[PBE+D3(BJ)] hexagonal close-packed Zn: volume = 14.3 Å³/atom; vs lab value: volume = 15.21 Å³/atom (diffraction)
[GFN1-xTB (tight binding)] orthorhombic Si7C3 [Imm2], at 8 gigapascals: density of states within about 0.2 eV of the Fermi level = 0.249 states/eV per atom
[PBE+D3(BJ)] trigonal VZrS4 [P-3m1], (0001)-plane biaxial strain: +0.5%: largest spin moment on one atom = 1.021 μB, energy relative to the unstrained cell = 0.497 meV/atom, mean in-plane stress, positive in tension = 0.788 GPa
[DFT (PBEsol)] hexagonal NbGaC2 [P6_3mc]: elastic constant C33 = 273.4 GPa, elastic constant C44 = 36.20 GPa, Poisson's ratio (Hill average) = 0.336, longitudinal speed of sound in a polycrystal = 6.372 km/s, transverse speed of sound in a polycrystal = 3.166 km/s, elastic Debye temperature = 446.1 K
[DFT (PBE)] monoclinic YGaN2 [Cm]: mean distance from the Y site to its 4 nearest neighbours = 2.240 Å
[PBE+D3(BJ)] beta-GaSe [P6_3/mmc], (0001)-plane biaxial strain: +1% (remark: without LO-TO splitting): highest zone-center phonon frequency = 299 cm-1; vs lab value: unstrained GaSe (hexagonal layered (beta), P63/mmc): highest zone-centre phonon = 306.4 cm⁻¹ (single crystal, Raman scattering)
[DFT (PBEsol)] trigonal PbAg2AsI [P3m1], (0001)-plane biaxial strain: -1.5% (remark: without LO-TO splitting): highest zone-center phonon frequency = 193 cm-1
[r2SCAN meta-GGA] triclinic TiSi2GeO8 [P-1], same cell size and shape as SnSi2GeO8: mean distance to the nearest neighbour = 1.817 Å, mean distance from the Ti site to its 6 nearest neighbours = 1.966 Å
[revPBE+D3(BJ)] PbZnSe2 [R-3m], -1.2% biaxial strain in the (0001) plane (remark: doubtful): density of states within about 0.2 eV of the Fermi level = 0.053 states/eV per atom
[MACE-MPA-0 (machine-learned potential)] Ge: volume = 23.4 Å³/atom; vs lab value: volume = 22.63 Å³/atom (298 K, diffraction)
[RPBE] orthorhombic Ti2PbSrO6 [Cmcm] (remark: doubtful: it includes the strain energy of another functional's geometry): formation energy = -2.50 eV/atom
[DFT (PBEsol)] WC-type TaN, (0001)-plane biaxial strain: -4.5%: volume = 9.9 Å³/atom; vs lab value: unstrained TaN (P-6m2): volume = 10.78 Å³/atom (diffraction)
[rVV10+U] NiCuO4, freestanding sheet: work function = 8.03 eV
[WC] cubic WO3, ε_[001] = -1.6%, uniaxial: energy relative to the unstrained cell = 8.014 meV/atom, uniaxial stress, positive in tension = -11.87 GPa
[DFT (PBE)] NaCs3H4 [Pmmm]: volume = 28.7 Å³/atom
[DFT-LDA] orthorhombic BiCuSCl2 [Cmcm], ε_[100] = +1%, uniaxial: energy relative to the unstrained cell = 0.276 meV/atom, uniaxial stress, positive in tension = 0.434 GPa